Calculated properties

| Crystal | Space group | Functional | Calculated E_g [eV] | experimental value |
|---|---|---|---|---|
| TlVOF4 | P21/c | hybrid DFT (HSE06) | 3.43 | - |
| perovskite potassium trifluoromagnesate | Pm3̄m | hybrid DFT (HSE06) | 9.72 | - |
| AlRuNaH₆ | F4̄3m | DFT (r2SCAN) | 3.22 | - |
| NaSbTe₂ | R3̄m | hybrid DFT (HSE06) | 1.15 | NaSbTe2 (alloy, Fm-3m): band gap 0.47 eV |
| Pb₂OS | P2₁/m | hybrid DFT (HSE06) | 1.58 | - |
| Mn₂SrP₂ | P3̄m1 | hybrid DFT (HSE06) | 0.79 | - |
| Cs2SnSe3 | C2/m | r2SCAN+rVV10 | 2.23 | - |
| In3AsSe2S | R3m | HSE06+D3 | 1.07 | - |
| AuLiTe | Cmcm | hybrid DFT (HSE06) | 1.82 | - |
| Ba₄As₂O | I4mm | hybrid DFT (HSE06) | 1.23 | - |
| KTaP2O6(P2O7) | P212121 | hybrid DFT (HSE06) | 5.47 | - |
| Ge5Te4I2 | Cm | vdW-DF-cx | 0.75 | - |
| CdPbP₂Se₆ | P2₁ | r2SCANh | 2.41 | - |
| NbLiCs₂S₄ | C2 | DFT (r2SCAN) | 2.73 | - |
| Li2HfBr6 | C2/m | DD-r2SCANH with spin-orbit coupling | 5.18 | - |
| ordered PbZr₀.₅Ti₀.₅O₃ | P4mm | G0W0 with spin-orbit coupling | 3.63 | - |
| GeSbAsSe₄ | R3m | hybrid DFT (HSE06) | 0.53 | - |
| CrZrSi | Pnma | DFT (r2SCAN) | 0.00 | - |
| Ca₆PN₃ | R3 | r2SCAN+rVV10 | 1.50 | - |
| TaHg₄Cl₆ | P3̄1m | DFT (r2SCAN) | 0.00 | - |
| SbF₃ (Swarts reagent) | C2 | HSE06+D3 | 5.76 | SbF3 (Ama2): optical gap 4.3 eV (UV-vis-NIR absorption edge) |
| MgCl2 | P-31m | DFT (r2SCAN) | 5.38 | MgCl2 (R-3m): band gap 7.5 eV (estimated from Cl K X-ray emission and absorption spectra) |
| HfBeF₆ | P1 | rev-vdW-DF2 | 6.83 | - |
| TlGaS₂O₈ | P3̄ | hybrid DFT (HSE06) | 6.16 | - |